First-principles data

| Formula | Symmetry | measured | Functional | Cell volume per atom [Å³/atom] |
|---|---|---|---|---|
| CaTi<sub>2</sub>O<sub>4</sub> | No. 63 | volume 10.87 Å³/atom (diffraction) | DFT (PBEsol) | 10.5 |